Calculations on N substituting for C in LiC6 in Cmmm (1 in 24) with PBE+D3 yield a D(E) averaged from about 0.4 eV below to about 0.4 eV above EF of 0.155 states/eV per atom.
Calculations on a freestanding sheet of Hf2SSeTe2 with AM05 (remark: doubtful: it includes the strain energy of another functional's geometry) yield a mixing energy relative to isostructural HfSeTe and HfSTe sheets of -1.290 meV/atom.
With DFT (PBEsol), we obtain for the (11-20) face of niccolite (AsNi) (3.6 Å thick layer) a specific surface energy of 0.8 J m-2.
Calculations on Hf2Pd in I4/mmm, No. 139 with r2SCAN meta-GGA (remark: doubtful) yield a D(E) averaged from about 0.4 eV below to about 0.4 eV above EF of 0.624 states/eV per atom.
Calculations on ordered Ge0.75Si0.25(100) in C2/m, No. 12 (19.5 Å layer with hydrogen surface passivation) with r2SCAN meta-GGA yield a z_max − z_min of the non-H nuclei in the slab of 16.92 Å and a d_min (non-H atoms only) of 2.348 Å.
Calculations on Ge2O8SiSn in P-1, No. 2 with WC yield a formation energy per atom of -1.9 eV/atom.
Calculations on K2NiF6 in Fm-3m with SevenNet-l3i5 (machine-learned potential) yield a volume per atom of 16 A^3/atom.
With MACE-MPA-0 (machine-learned potential), we obtain for In2Ga2MgCdO8 in Cm a bulk elastic modulus of 138 GPa.
With vdW-DF-cx, we obtain for a freestanding sheet of S2Sn3 in P21/m, No. 11 (1L) a formation energy per atom of -0.2 eV/atom.
Calculations on Si6VW2(010) in C2/m, No. 12 (4.5 Å thick layer) with r2SCAN+SOC yield a D(E) averaged from about 0.2 eV below to about 0.2 eV above EF of 0.593 states/eV per atom.
Calculations on Te substituting for As in B3As2Sb in Imm2 (1 in 10) with MACE-MPA-0 (machine-learned potential) yield a ΔE_sub of 1.6 eV.
Experiment gives SrZrO3 (Pnma) a volume of 13.79 Å³/atom (diffraction). With DFT (PBE), we obtain for SrZrO3 in Pnma a volume per atom of 14 A^3/atom.
With DFT (PBEsol), we obtain for epsilon-FeSi-type NiSi(001) (9.0 Å thick layer) a D(E) averaged from about 0.2 eV below to about 0.2 eV above EF of 0.337 states/eV per atom.
With DFT (PBEsol), we obtain for GaAs in I-4m2 (under -3% of biaxial strain in the (001) plane) a lattice parameter along the a axis of 3.883 Å and a c of 5.873 Å.
Calculations on BaO6SrTiZr in F-43m, No. 216 with DFT-LDA yield a volume per atom of 13 A^3/atom.
With DFT (PBEsol), we obtain for lithium-site nickel in rock-salt HLi (12.5% Ni substitution) (remark: doubtful: the moment doesn't fit the electron count, so bands are partly filled on this k-mesh) a net μ_spin per cell of 0.632 μB and a maximum local spin moment of 0.418 μB.
Calculations on nitrogen-site oxygen (next to 3 Ga and 3 Sc) in GaN3ScY in P3m1, No. 156 (sublattice concentration 1/12) with PBE+D2 yield a calculated widest DOS gap near the Fermi level EF of 0.832 eV and a calculated HOMO-LUMO energy gap ΔEHL of 0.000 eV.
Experimentally, SiO2 (amorphous) has an electron affinity of 0.9 eV (300 K, approximate). Calculations on the (001) surface of stishovite (SiO2) in P42/mnm (4.0 Å film) with DFT (PBEsol) yield an electron affinity of 4.9 eV.
Calculations on a freestanding sheet of Bi5SbSeTe8 in Cm, No. 8 (1L) with PET-OMat-S+D3(BJ) (machine-learned potential) yield a cleavage energy Ecl of 0.4 J m-2.
Calculations on AlHf in P-6m2, No. 187 with DFT (PBEsol) yield a D(E) averaged from about 0.2 eV below to about 0.2 eV above EF of 1.074 states/eV per atom and an avg. Fermi velocity vF of 3.765 10⁵ m/s.
Calculations on a freestanding sheet of P2S6Sn in R3, No. 146 (1L) with DFT-LDA yield a VBM depth below vacuum of 6.4 eV.
With PBE+D3(BJ), we obtain for zirconium-site indium in HfSe6SnZr in P3m1, No. 156 (sublattice concentration 1/4) a calculated HOMO-LUMO energy gap ΔEHL of 0.000 eV.
With PET-OMat-S (machine-learned potential), we obtain for InO3V in R-3, No. 148 an elastic constant C44 of 7.51 GPa.
Calculations on orthorhombic GeNi2(010) (3.8 Å thick layer) with r2SCAN meta-GGA yield a D(E) averaged from about 0.2 eV below to about 0.2 eV above EF of 1.109 states/eV per atom.